ordered SnS0.25Se0.25Te0.5 (space group R-3m, No. 166), under 6 GPa pressure; vdW-DF2 (remark: without LO-TO splitting); highest zone-center phonon frequency: 196 cm⁻¹
InSe (space group C2/m, No. 12); r2SCAN+D3(BJ) (remark: doubtful: it relaxed to a cell whose proportions differ from the given one's by over 8%); lowest optical phonon at the zone centre (negative if imaginary): 62.02 cm⁻¹
ZnCdAt4 (space group P2221), +5.4% shear strain between [010] and [001]; PET-MAD-S 1.6 (machine-learned potential) (remark: doubtful: it relaxed to a cell whose proportions differ from the given one's by over 8%); energy relative to the unstrained cell: 2.615 meV/atom; shear stress: 0.390 GPa
TiNbAu (space group P4/nmm, No. 129); HISS+SOC; calculated band gap: 0.0 eV
CsSrH2F (space group P4/mmm), at 0.5 GPa; DFT (PBEsol); volume: 21 Å³ per atom
Ba4CaSc3Sb4 (space group I-42m); DFT (PBEsol); shear modulus (Hill average): 10.37 GPa; Young's modulus (Hill average): 27.95 GPa; highest zone-centre vibration of the computed cell: 223.2 cm⁻¹; energy of mixing from BaCaSb and BaScSb in the P4/nmm structure: 28.54 meV/atom; Poisson's ratio (Hill average): 0.348
MgCaZn3Se5 (space group Imm2, No. 44); r2SCAN meta-GGA; formation energy: -1.2 eV per atom
Ge3C (space group P3m1, No. 156), under biaxial strain of -2.4% in the (10-10) plane, other dimensions fixed; DFT-LDA; calculated band gap: 0.0 eV
Se (space group P2_1, No. 4); PET-MAD-S 1.6+D3(BJ) (machine-learned potential) (remark: doubtful); lowest optical phonon at the zone centre (negative if imaginary): 43.04 cm⁻¹
BePbSb2 (space group I-42d, No. 122), ε_biax = +1% in the (100) plane; r2SCAN+D3(BJ); density of states within about 0.2 eV of the Fermi level: 0.101 states/eV per atom; energy relative to the unstrained cell: 1.285 meV/atom; mean in-plane stress, positive in tension: 0.719 GPa
Ti2Pt2GeC (space group R3m); DFT (PBEsol) (remark: without LO-TO splitting); highest zone-center phonon frequency: 349 cm⁻¹
Cu3Au-type Pd3Sn; PBEsol+DMFT; largest lasting moment of a d shell in the paramagnet: 0.005 μB; largest instantaneous moment of a d shell: 0.673 μB; mass enhancement of the quasiparticles: 1.026
Ti4NiPd (space group P4/mmm, No. 123); r2SCAN meta-GGA (remark: without LO-TO splitting); highest zone-center phonon frequency: 322 cm⁻¹
MgMn2Se2Te (space group Imm2, No. 44); vdW-DF-C09 (remark: not the ground state); net magnetic moment: 1.7 μB per atom
rhombohedral S (space group R-3, No. 148), under 2 GPa pressure; rVV10; volume: 21 Å³ per atom [experiment: S (R-3) at ambient pressure: volume = 23.56 Å³/atom (183 K, diffraction)]
W2Co3Al (space group Cmmm, No. 65); rVV10; density of states within about 0.2 eV of the Fermi level: 0.726 states/eV per atom